{"formula": "zabuyelite (Li₂CO₃)", "sg": "C2/c", "xc": "revPBE", "remark": "of the electrons alone, at long wavelengths", "refractive index (RI)": 1.52, "double refraction": 0.160, "lab value": "refractive index 1.43 (monoclinic, at 589 nm, lower of two listed values)"}
{"formula": "BaEr₂ZnO₅", "sg": "Pnma", "xc": "r2SCAN", "remark": "of the electrons alone, at long wavelengths", "refractive index (RI)": 2.05, "double refraction": 0.0184}
{"formula": "KVO3", "sg": "Pbcm", "xc": "r2SCANh", "remark": "of the electrons alone, at long wavelengths", "refractive index (RI)": 1.74, "double refraction": 0.0980, "lab value": "refractive index 1.901 (at 589 nm, greatest principal value), size of the birefringence 0.142"}
{"formula": "tetragonal CaWO₄", "xc": "PBE+U", "remark": "of the electrons alone, at long wavelengths", "refractive index (RI)": 1.93, "double refraction": 0.0138, "lab value": "refractive index 1.92 (at 430 nm), size of the birefringence 0.016 (scheelite, single crystal, at 589 nm)"}
{"formula": "NaCl-type NaI", "case": "structure from r2SCAN with the rVV10 vdW correction", "xc": "PBEsol", "remark": "on the structure from r²SCAN+rVV10, of the electrons alone, at long wavelengths", "refractive index (RI)": 1.87, "double refraction": 0.000, "lab value": "refractive index 1.7745 (at 589 nm, 298 K)"}
{"formula": "rock-salt MgS", "sg": "Fm3̄m", "case": "using the r²SCAN-relaxed structure", "xc": "r2SCAN with independent particles and G0W0's gap, at long wavelengths", "refractive index (RI)": 2.16, "double refraction": 0.000, "lab value": "refractive index 2.271 (B1, at 589 nm)"}
{"formula": "catangasite (Ca₃Ga₃TaSi₂O₁₄)", "xc": "PBE+D3", "remark": "of the electrons alone, at long wavelengths", "refractive index (RI)": 1.87, "double refraction": 0.0815}
{"formula": "In₂Te₃", "sg": "Imm2", "case": "structure relaxed with r2SCAN+D4", "xc": "r2SCAN", "remark": "of the electrons alone, at long wavelengths", "refractive index (RI)": 3.00, "double refraction": 0.00127}
{"formula": "baghdadite (Ca₃ZrSi₂O₉)", "xc": "PBE0", "remark": "of the electrons alone, at long wavelengths", "refractive index (RI)": 1.72, "double refraction": 0.0267, "lab value": "refractive index 1.652 (baghdadite, single crystal, at 589 nm, least principal value, natural, about 11% Ti on Zr site)"}
{"formula": "chlorargyrite (AgCl)", "case": "using the r²SCAN-relaxed structure", "xc": "r2SCAN with independent particles and r2SCAN's gap, at long wavelengths", "refractive index (RI)": 2.17, "double refraction": 0.000, "lab value": "refractive index 2.0105 (at 1500 nm, 297 K)"}
{"formula": "ZnCr₂O₄", "sg": "Fd3̄m", "case": "using the r²SCAN-relaxed structure", "xc": "HSE06", "remark": "on the structure from r²SCAN, of the electrons alone, at long wavelengths", "refractive index (RI)": 2.09, "double refraction": 0.000}
{"formula": "Y₃Fe₅O₁₂", "sg": "Ia3̄d", "case": "using the r²SCAN-relaxed structure", "xc": "HSE06", "remark": "on the structure from r²SCAN, of the electrons alone, at long wavelengths", "refractive index (RI)": 2.14, "double refraction": 0.000, "lab value": "refractive index 2.22 (single crystal, at 1153 nm)"}
{"formula": "orthorhombic HoFeO₃", "xc": "PBEsol+U", "remark": "of the electrons alone, at long wavelengths, on the crystal relaxed again in that, with a U of 3.5 eV on Fe", "refractive index (RI)": 2.53, "double refraction": 0.0843, "lab value": "size of the birefringence 0.042 (orthorhombic perovskite, at 633 nm)"}
{"formula": "pyrite FeS₂", "case": "using the r²SCAN-relaxed structure", "xc": "r2SCAN with independent particles and HSE06's gap, at 589 nm", "refractive index (RI)": 3.78, "double refraction": 0.000, "lab value": "refractive index 2.5 (pyrite type, at 496 nm)"}
{"formula": "TbFeO₃", "sg": "Pnma", "xc": "revPBE", "remark": "of the electrons alone, at long wavelengths", "refractive index (RI)": 3.19, "double refraction": 0.161}
{"formula": "hexagonal LiIO₃", "case": "structure from r2SCAN with the rVV10 vdW correction", "xc": "r2SCAN", "remark": "of the electrons alone, at long wavelengths", "refractive index (RI)": 1.89, "double refraction": 0.130, "lab value": "refractive index 1.86 (single crystal), size of the birefringence 0.15 (α, single crystal, approximate, no - ne)"}
{"formula": "Ba₃Cr₂O₈", "sg": "R3̄m", "case": "structure optimized with r2SCAN+U", "xc": "r2SCAN+U with independent particles and G0W0's gap", "remark": "at long wavelengths", "refractive index (RI)": 2.07, "double refraction": 0.0487}
{"formula": "siderite (FeCO3)", "sg": "R-3c", "case": "on the r2SCAN+D4 structure", "xc": "HSE06", "remark": "on the structure from r²SCAN+D4, of the electrons alone, at long wavelengths", "refractive index (RI)": 1.80, "double refraction": 0.226, "lab value": "refractive index 1.789 (calcite type, geometric mean of ordinary (twice) and extraordinary indices), size of the birefringence 0.239 (siderite, at 589 nm)"}
{"formula": "perovskite KMgF3", "sg": "Pm-3m", "xc": "B3LYP", "remark": "of the electrons alone, at long wavelengths", "refractive index (RI)": 1.41, "double refraction": 0.000, "lab value": "refractive index 1.404 (at 632.8 nm)"}
{"formula": "Be3Al2Si6O18", "sg": "P6/mcc", "case": "on the r2SCAN+rVV10 structure", "xc": "r2SCAN", "remark": "of the electrons alone, at long wavelengths", "refractive index (RI)": 1.56, "double refraction": 0.00156, "lab value": "refractive index 1.59 (beryl, at 589 nm, birefringent, single value), size of the birefringence 0.003 (at 589 nm, optically negative, refractometer)"}
{"formula": "KTaO3", "sg": "Pm-3m", "case": "on the r2SCAN structure", "xc": "r2SCAN with independent particles and r2SCAN's gap, at 589 nm", "refractive index (RI)": 2.33, "double refraction": 0.000, "lab value": "refractive index 2.216 (single crystal)"}
{"formula": "Ba₃NiTa₂O₉", "sg": "P3̄m1", "xc": "revPBE+D3", "remark": "of the electrons alone, at long wavelengths", "refractive index (RI)": 2.31, "double refraction": 0.00724}
{"formula": "ZrTe₃O₈", "sg": "Ia3̄", "xc": "r2SCAN0", "remark": "of the electrons alone, at long wavelengths", "refractive index (RI)": 1.96, "double refraction": 0.000}
{"formula": "wolframite-type MgMoO₄", "xc": "r2SCANh", "remark": "of the electrons alone, at long wavelengths", "refractive index (RI)": 2.07, "double refraction": 0.238, "lab value": "MgMoO4 (C2/m): refractive index 1.82 (powder, at 589 nm, least principal value, grain immersion in white light)"}